Within r2SCAN, MgBeCu2F8 [P-1, no. 2] is found to have a maximum zone-centre vibrational frequency of the computational cell of 656.3 1/cm and a maximum local spin moment of 0.809 μ_B.
Within PBEsol, Rb2KInBr4 [P2/m, no. 10] (uniaxial strain ∥ [001]: +2%) is found to have a volume of 38 A^3/atom.
Within HSE06, ZnMn2SnO6 [R3, no. 146] is found to have a harmonic average of the effective mass of holes over crystal directions of 1.269 m₀ and a maximum local spin moment of 4.317 μ_B.
InBN2 [P-4m2, no. 115] (at p = 4.5 GPa) was studied in GW (G0W0 from PBEsol), where its theoretical minimum direct energy gap equals 1.655 eV.
Sr2PtH4 [I4/mmm, no. 139] was studied in PBEsol, where its harmonic average of the effective mass of holes over crystal directions equals 0.530 m₀, its G_VRH equals 26.92 GPa, its Young's modulus (Voigt–Reuss–Hill average) equals 68.01 GPa, its second-order elastic constant C11 equals 91.00 GPa and its second-order elastic constant C12 equals 25.80 GPa.
Within WC, Ta3In [P4/mmm, no. 123] (+2.4% (100) biaxial strain) is found to have a theoretical band gap of 0.0 eV.
Within HSE06, LiMgLaPd2 [I-4m2, no. 119] (uniaxial strain ∥ [100]: +1.6%) is found to have a frequency of the lowest Γ-point optical mode (negative values denote imaginary frequencies) of 78.47 1/cm.
Sn2Cd3S2Te3 [C2/m, no. 12] (keeping the Sn2Ge3S2Te3 lattice) was studied in r2SCAN, where its theoretical minimum direct energy gap equals 1.017 eV.
Al2Ir [P4/mmm, no. 123] was studied in PBEsol, where its volume equals 17 A^3/atom.
AgHg2InSeS3 [Cm, no. 8] was studied in r2SCAN, where its average nearest-neighbor distance around S (CN = 4) equals 2.546 Å and its average nearest-neighbor distance around Se (CN = 4) equals 2.677 Å.
Mn2STe [Pmn21, no. 31] (at p = 1.5 GPa) was studied in PET-OMat-S (machine-learned potential), where its frequency of the lowest Γ-point optical mode (negative values denote imaginary frequencies) equals 33.89 1/cm.
Within PET-OMAD-S (machine-learned potential), Cd5Se2Te3 [I-4m2, no. 119] is found to have an average lattice thermal conductivity at 300 K of 3.716 W/mK, a κL (⊥ c, 300 K) of 4.052 W/mK and an average κL at 300 K (isotopically pure) of 3.758 W/mK.
ZrGeO4 [Cmmm, no. 65] was studied in N12, where its static dielectric constant equals 26.
Hf2B [R3m, no. 160] was studied in HSE06, where its volume equals 16 A^3/atom.
TaNb2N3 [Amm2, no. 38] was studied in r2SCAN, where its DOS within ~0.2 eV of EF equals 0.059 states/eV per atom.
Within r2SCAN, Ga4Se3STe2 [Cm] is found to have a formation energy of -0.6 eV/atom.
HfZrTiTeO5 [P1, no. 1] was studied in rVV10, where its frequency of the lowest Γ-point optical mode (negative values denote imaginary frequencies) equals 72.04 1/cm.
Within PET-MAD-S 1.6+D3(BJ) (machine-learned potential), RbYLuF7 [Amm2] is found to have a frequency of the lowest Γ-point optical mode (negative values denote imaginary frequencies) of 39.40 1/cm.
Within PBEsol, Zn2SnS4 [I-4, no. 82] is found to have a conduction-band effective mass of 0.19 m₀.
Within r2SCAN, CaRuRhAs2 [I-4m2, no. 119] is found to have a DOS within ~0.2 eV of EF of 0.359 states/eV per atom, a Drude plasma energy ħω_p averaged over directions of 4.011 eV, a Drude ħω_p (ab-plane component) of 3.946 eV, an ωp ∥ c of 4.139 eV, a direction-averaged ρλ of 17.43 10⁻¹⁶ Ω m² and a ρλ figure of merit for basal-plane transport of 18.19 10⁻¹⁶ Ω m².
Y2Ge2O7 [C2/m, no. 12] was studied in DD-r2SCANH, where its theoretical band gap equals 7.5 eV.
Within PBEsol, Ti3NbC3N [Amm2] is found to have a DOS within ~0.2 eV of EF of 0.323 states/eV per atom, a G_VRH of 210.1 GPa, a Young's modulus (Voigt–Reuss–Hill average) of 507.2 GPa, a Poisson's ratio from the Hill-averaged bulk and shear moduli of 0.207, a longitudinal sound speed in the polycrystalline material of 9.801 km/s and a speed of sound (shear waves, polycrystal) of 5.959 km/s.
LaCa4Mg [P4/mmm, no. 123] (keeping the SrCa4Mg lattice) was studied in PBEsol, where its phonon resistivity ρph perpendicular to c at T = 300 K equals 64.15 μΩ cm, its c-axis resistivity due to electron-phonon scattering at 300 K equals 201.6 μΩ cm, its λ equals 0.794 and its electronic mean free path at T = 300 K equals 3.507 nm.
MoCu6Zn [P4/mmm, no. 123] was studied in MACE-MPA-0 (machine-learned potential), where its volume equals 13 A^3/atom.
ZrOTe [P4/nmm] was studied in MN15, where its volume equals 20 A^3/atom.
Within r2SCAN, NbMn4Mg [F-43m, no. 216] is found to have a magnetic moment of 2.1 Bohr magnetons per atom.
MnP-type WP [Pnma] (-2% uniaxial strain along [100]) was studied in r2SCAN, where its cell length a equals 5.622 Å, its b equals 3.279 Å, its cell parameter along the c axis equals 6.254 Å, its density equals 12.38 g/cm^3, its mean distance to the closest neighbouring atom equals 2.448 Å and its d_min(P–first shell) equals 2.448 Å. When WP (MnP-type orthorhombic, Pnma) is measured, a = 5.722, b = 3.243, c = 6.211 Å (300 K, Pnma setting, powder X-ray diffraction, on the paper's own axes). When unstrained WP (Pnma) is measured, the density is 12.4 g/cm³.
InN [F-43m] (-1.6% biaxial strain in the (001) plane) was studied in vdW-DF2, where its frequency of the lowest Γ-point optical mode (negative values denote imaginary frequencies) equals 411.2 1/cm.
Within BEEF-vdW, HgCdSSe [P63mc, no. 186] is found to have a formation energy of -0.3 eV/atom.
Within PBEsol, W2Co [I4/mcm] is found to have a DOS within ~0.2 eV of EF of 0.849 states/eV per atom.
Within SCAN+rVV10, BiSeO [I4/mmm, no. 139] (remark: doubtful) is found to have a harmonic average of the effective mass of holes over crystal directions of 0.609 m₀.
Within PBEsol, AgAlSe2 [I-42d] (on the lattice of AgAlS2) is found to have a theoretical minimum direct energy gap of 1.607 eV. Experiment gives unstrained AgAlSe2 (I-42d) a band gap of 2.55 eV.